Simulation summary

| Crystal | Space group | Case | Theory | Remark | Result | experiment |
|---|---|---|---|---|---|---|
| LiFe6SnGe3 | R3m | - | PBEsol | doubtful | spin polarization ratio near the Fermi energy -49.43 % | - |
| NiHgF3 | Pm-3m | FM | PBEsol | - | spin polarization ratio near the Fermi energy -29.16 %; maximum site-projected spin moment 1.675 Bohr magnetons | - |
| PrAlO2S | P4/mmm | - | PBE | - | spin polarization ratio near the Fermi energy 99.67 %; maximum site-projected spin moment 1.913 Bohr magnetons | - |
| Sr2TiRuO6 | P4/mmm | - | r²SCAN | doubtful | spin polarization ratio near the Fermi energy -90.02 % | - |
| WReS2Se2 | P-6m2 | P = 6 GPa | r²SCAN+rVV10 | - | spin polarization ratio near the Fermi energy 38.15 %; maximum site-projected spin moment 0.682 Bohr magnetons | - |
| SrVSb2 | I4/mmm | with the lattice vectors of SrVBi2 | optB88-vdW | doubtful | spin polarization ratio near the Fermi energy 34.76 % | - |
| Ti2Cr2AlN3 | P63mc | -3% biaxial strain in the (0001) plane | optB88-vdW | doubtful: a reported test of magnetic order or of stability may not show what is said of it | spin polarization ratio near the Fermi energy 28.64 %; maximum site-projected spin moment 2.219 Bohr magnetons | - |
| La2MoN2O2 | P-6m2 | P = 2.5 GPa | PBE+U | doubtful | spin polarization ratio near the Fermi energy -30.99 % | - |
| Mn2FeTe3 | R-3c | P = 8 GPa | PBEsol | doubtful | spin polarization ratio near the Fermi energy -14.75 %; maximum site-projected spin moment 1.261 Bohr magnetons | - |
| Mn3Co2NiPb6 | Cmmm | - | PBEsol | - | spin polarization ratio near the Fermi energy -6.64 %; maximum site-projected spin moment 2.381 Bohr magnetons | - |
| FePtNi6 | P4/mmm | - | PBEsol | - | spin polarization ratio near the Fermi energy -65.59 %; maximum site-projected spin moment 2.835 Bohr magnetons | - |
| MgCr4S8 | R3m | under uniaxial strain of +3% in the [11-20] direction | PBE | - | spin polarization ratio near the Fermi energy 88.92 %; maximum site-projected spin moment 2.783 Bohr magnetons; E_strain 3.834 meV/atom; uniaxial stress σ (positive in tension) 2.096 GPa | - |
| Mn3Co6Ga2Sn | P-3m1 | under uniaxial strain of -3.6% in the [0001] direction | RPBE | doubtful: the average over energy may be far from the value at the Fermi level itself, and can even change the other way | spin polarization ratio near the Fermi energy 62.53 % | - |
| Ca2HfVO6 | P4/mmm | on the lattice of Ca2TiVO6 | PBEsol | - | spin polarization ratio near the Fermi energy 73.07 % | - |
| CrTi4NbN6 | P-3m1 | under uniaxial strain of +1% in the [0001] direction | PBEsol | - | spin polarization ratio near the Fermi energy 4.69 %; uniaxial stress σ (positive in tension) 3.599 GPa | - |
| Sr2CuWO6 | I4/m | +3% uniaxial strain along [100] | PBE | - | spin polarization ratio near the Fermi energy -96.47 %; maximum site-projected spin moment 0.617 Bohr magnetons; uniaxial stress σ (positive in tension) 3.223 GPa | unstrained Sr2CuWO6 (I4/m): ordered moment = 0.57 μB (for Cu, 3 K, high-flux neutron powder diffraction) |
| VSSe | - | two-dimensional (2D) nanosheet | PBE | - | spin polarization ratio near the Fermi energy -8.84 %; maximum site-projected spin moment 0.794 Bohr magnetons | - |
| antiperovskite Fe3NiN | - | - | PBEsol | - | spin polarization ratio near the Fermi energy -47.36 % | - |
| Pb2BiVO6 | P4/mmm | P = 12 GPa | r²SCAN | not the ground state | spin polarization ratio near the Fermi energy 81.92 %; maximum site-projected spin moment 0.903 Bohr magnetons | - |
| Ba2CuMoSe6 | I4/m | - | AM05 | - | spin polarization ratio near the Fermi energy 81.36 %; maximum site-projected spin moment 1.034 Bohr magnetons | - |
| HfVS4 | P-3m1 | -3.6% biaxial strain in the (0001) plane, other dimensions held | rev-vdW-DF2 | - | spin polarization ratio near the Fermi energy 16.83 %; average in-plane normal stress (+ tensile, − compressive) -6.271 GPa | - |
| Fe5Co4Pt | P4/mmm | - | PBE | - | spin polarization ratio near the Fermi energy -56.84 %; maximum site-projected spin moment 2.872 Bohr magnetons | - |
| Li2FeTe2 | P-4m2 | - | PBE | not the ground state | spin polarization ratio near the Fermi energy -97.52 %; maximum site-projected spin moment 3.329 Bohr magnetons | - |
| FeOCl (iron(III) oxychloride) | - | two-dimensional (2D) nanosheet | PBEsol | - | spin polarization ratio near the Fermi energy -43.44 %; maximum site-projected spin moment 3.407 Bohr magnetons | - |